[LDA (VWN)] RuNiRh (I4mm): density of states within about 0.2 eV of the Fermi energy = 1.371 states/eV per atom, average electron speed at the Fermi level = 3.408 10⁵ m/s
[rVV10] TlSnGaF6 (P3) (remark: doubtful): c-axis length = 5.064 Å
[PET-MAD-S 1.6 (machine-learned potential)] rhombohedral TlAgSe2 (R-3m), +2.4% biaxial strain parallel to (11-20): softest optical mode frequency at q = 0 (negative if unstable) = 31.92 cm⁻¹
[GGA-PBEsol] monoclinic BiLaNa2S4 (P2/m), uniaxial strain ∥ [100]: +0.5%: static k value = 28
[WC] trigonal Al3NPSb (P3m1) (remark: doubtful): density of states within about 0.2 eV of the Fermi energy = 0.217 states/eV per atom
[r²SCAN] monoclinic Mg6TeS4Se (Cm) (remark: without LO-TO splitting): top zone-centre optical mode = 351 cm⁻¹
[HSE06] monoclinic GaLaSe2 (P21), +3% biaxial strain parallel to (001): average volume per atom = 26 Å^3/atom
[GGA-PBEsol] orthorhombic Ga3In2AsSb4 (Imm2): Debye temperature ΘD from the average sound velocity = 231.7 K
[GGA-PBEsol] tetragonal AlCu2Ag (I4/mmm): E_f = -0.1 eV/atom
[PBEsol+D3(BJ)] CsLi2As (R-3m): average volume per atom = 25 Å^3/atom
[r²SCAN] orthorhombic GaAgSTe (I212121) (remark: doubtful): hole conductivity effective mass (directional harmonic mean) = 0.585 m_e
[optB88-vdW] orthorhombic InCs2Sb (Amm2): E_f = -0.5 eV/atom
[RPA@r²SCAN] MgTi2C (R3m): E_f = -0.5 eV/atom
[r²SCAN+D3(BJ)] trigonal Pt2SnS4Se2 (P3m1), uniaxial strain ∥ [1-100]: +3%: total energy per atom referenced to zero strain = 8.232 meV atom⁻¹, σ (uniaxial, tension positive) = 4.263 GPa
[GGA-PBEsol] tetragonal Zr4CN3 (I4/mmm): average volume per atom = 12 Å^3/atom
[EV93] rhombohedral HfIn2MgO6 (R3): average high-frequency dielectric constant = 4.065, zero-frequency electronic refractive index (directional average) = 2.016, birefringence Δn (ne − no) = -0.057
[GGA-PBEsol] rhombohedral GaMg3La4 (R-3m), under an applied pressure of 3 GPa: average volume per atom = 27 Å^3/atom
[SevenNet-l3i5 (machine-learned potential)] InBiO4 (Cmmm), +0.75% biaxial strain in the (001) plane: softest optical mode frequency at q = 0 (negative if unstable) = 86.91 cm⁻¹
[r²SCAN] hexagonal Rh2Zr (P63/mmc): bulk resistivity at room temperature = 28 μΩ·cm
[r²SCAN] HfTiWSi6 (P2): E_f = -0.4 eV/atom
[MACE-MPA-0 (machine-learned potential)] MgNb2O6 (Amm2): softest optical mode frequency at q = 0 (negative if unstable) = 71.51 cm⁻¹
[r²SCAN] monoclinic VTa2CN2 (Cm): E_f = -1.0 eV/atom
[r²SCAN] CaPd2AsP3 (Imm2): average distance between As and its 4 nearest neighbours = 2.401 Å
[PET-OMAD-S (machine-learned potential)] cubic Ag3PSe4 (P-43m): polycrystalline shear modulus in the Voigt-Reuss-Hill approximation = 13.55 GPa, Young's modulus E in the Hill approximation = 37.62 GPa, single-crystal elastic constant C11 = 67.96 GPa, single-crystal elastic constant C12 = 49.67 GPa, single-crystal elastic constant C44 = 17.65 GPa, ν (Hill average) = 0.388
[HSE06] tetragonal AuPdSrSi2 (I-4m2), uniaxial strain ∥ [110]: -2.4%: calculated bandgap energy = 0.0 eV
[GGA-PBEsol] tetragonal Y3La5Mg4 (I4/mmm): average volume per atom = 30 Å^3/atom
[r²SCAN] rhombohedral AlInN2 (R-3m), under an applied pressure of 12 GPa: softest optical mode frequency at q = 0 (negative if unstable) = 211.0 cm⁻¹, basal-plane (⊥ c) lattice thermal conductivity at room temperature = 22.05 W/mK
[r²SCAN] tetragonal yttrium oxyfluoride, under +1.5% shear between [110] and [001] (remark: doubtful: the differences between the cells may be largely numerical noise or rounding): static k value = 14
[HSE06] double perovskite TiLa2MgO6: unit cell dimension a = 5.538 Å, cell parameter along the b axis = 5.590 Å, c-axis length = 9.599 Å, crystallographic density Dx = 6.096 g/cc, average nearest-neighbour interatomic distance = 2.054 Å, β angle of the conventional unit cell = 125.1 deg [experimental value: a = 5.564 Å (powder XRD, on the paper's own axes)]
[r²SCAN] tetragonal GaPd2Pt (P4/mmm): softest optical mode frequency at q = 0 (negative if unstable) = 98.84 cm⁻¹
[GGA-PBEsol] trigonal Ca2SF2 (P-3m1): calculated Eg (direct) = 3.603 eV
[r²SCAN] orthorhombic Ni3CuRh2 (Cmmm): crystallographic density Dx = 10.26 g/cc, average nearest-neighbour interatomic distance = 2.442 Å, unit cell dimension a = 4.211 Å, cell parameter along the b axis = 12.67 Å, c-axis length = 2.703 Å, average Ni-site bond length (8 nearest neighbors) = 2.510 Å